Computed values

crystal & space group & functional & volume [Å^3/atom] & experimental value \\
\hline
nickeline (NiAs) & #194 & GGA-PBEsol & 13.9 & volume 14.07 Å³/atom (diffraction) \\